First-principles data

[SOGGA] orthorhombic Ag3PS4 (Pmn21), point defect C_P, on 1 of 4 sublattice sites (remark: doubtful: it includes the strain energy of another functional's geometry): energy of substitution = 2.77 eV
[PBEsol+DMFT] VMoTaO6 (P-421m), (100) surface, 9.5 Å film: maximum dynamically screened moment of a d shell in the paramagnetic state = 0.948 Bohr magnetons, maximum instantaneous local moment of a d shell = 1.792 Bohr magnetons
[LDA] tetragonal Ni5GeS2 (I4/mmm), point defect Ni_Ge^{0}, calculated in a cell of 32 atoms: electronic density of states near the Fermi level (within about 0.4 eV) = 0.799 states/eV per atom, near-EF spin polarization = -8.71 %, total spin moment ms of the cell = 1.428 Bohr magnetons, highest spin moment of any atom = 0.628 Bohr magnetons
[mBEEF] Mg3ZnO4 (Imm2), (100) surface, 5.2 Å film: IP = 5.49 eV
[LDA] Ti2Ga (I4/mmm): electronic density of states near the Fermi level (within about 0.4 eV) = 0.877 states/eV per atom
[r²SCAN] rhombohedral MgScS2 (R-3m), point defect V_Mg^{0}, calculated in a cell of 28 atoms: mean radial displacement of the defect's first coordination shell (positive outward) = 0.080 Å, largest displacement magnitude among host-lattice atoms = 0.081 Å
[MACE-MPA-0+D3(BJ) (machine-learned potential)] YFBr2 (P63/mmc): average volume per atom = 24.9 Å³/atom
[r²SCAN] tetragonal Sr2PdCu4Sb3 (P-4m2), point defect Pd_Cu^{0} (site 2 of 3), relative to the pure elements, supercell of 30 atoms: E_f = -0.65 eV
[vdW-DF2] trigonal ordered Mg0.5Hg0.25Zn0.25S (P3m1), point defect V_S^{0} (next to 1 Hg and 3 Zn), calculated in a cell of 32 atoms: calculated width of the largest electronic gap close to EF = 1.417 eV, calculated E_gap (HOMO-LUMO) = 1.417 eV
[PBEsol] cubic Cu3AsS4 (P-43m), point defect Sc_As, on 1 of 4 sublattice sites: electronic density of states near the Fermi level (within about 0.4 eV) = 0.468 states/eV per atom
[r²SCAN] rhombohedral Mg2LaZn2Sn2(11-20) surface (R-3m), 7.0 Å slab: surface energy σ = 0.67 J/m^2
[MACE-MPA-0 (machine-learned potential)] m-ZrO2: average volume per atom = 12.3 Å³/atom [measured: volume = 11.88 Å³/atom (diffraction)]
[HSE06] tetragonal FeCoPt4Ni4(110) surface (P4mm), 5.6 Å slab: electron work function = 4.75 eV
[HISS] trigonal SrYZn2Ga2(11-20) surface (P-3m1), 6.7 Å slab: electron work function = 4.00 eV
[rev-vdW-DF2] FePt (C2/m), (100) surface, 17.3 Å film (remark: doubtful: it includes the strain energy of another functional's geometry): surface energy σ = 2.04 J/m^2
[HSE06] trigonal Y3Sc2InN6 (P-3m1), point defect Sc_Y^{0} (site 1 of 2), calculated in a cell of 36 atoms: calculated width of the largest electronic gap close to EF = 1.421 eV, calculated E_gap (HOMO-LUMO) = 1.421 eV
[PBEsol] triclinic K2H2SSe (P-1): heat of formation = -0.74 eV per atom
[HSE06] rhombohedral GaAl4N2As3(11-20) surface (R3m), 5.5 Å slab (remark: doubtful: the cells may differ in a second way, such as a distortion that only some of them made, so their differences needn't come from the stated change): calculated direct band gap = 1.254 eV
[r²SCAN] rhombohedral Ti2Hf2MoC5 (R-3m), point defect V_Hf^{0}, calculated in a cell of 40 atoms: electronic density of states near the Fermi level (within about 0.4 eV) = 0.272 states/eV per atom
[SevenNet-0 (machine-learned potential)] tetragonal Zr2N2O (I4/mmm): bulk modulus B = 132 GPa
[r²SCAN] monoclinic wolframite-type CuWO4(001) surface, 7.5 Å slab (remark: not the ground state): IP = 7.98 eV
[r²SCAN] orthorhombic Ti2TaMoPt4Al8 (Fmm2): calculated density = 9.153 g/cm³, avg. NN distance rNN = 2.687 Å, unit-cell parameter a = 7.808 Å, lattice parameter b = 7.874 Å, unit-cell edge length c = 16.16 Å, mean Mo–neighbor distance (12 nearest neighbors) = 2.754 Å
[MACE-MPA-0 (machine-learned potential)] monoclinic Co5Ni4CuAg2 (Cm): average volume per atom = 12.3 Å³/atom
[vdW-DF3-opt2] LiYMo3O8 (P3m1), S substituting for O (next to 1 Li), 1 in 24: calculated width of the largest electronic gap close to EF = 1.351 eV, calculated E_gap (HOMO-LUMO) = 1.351 eV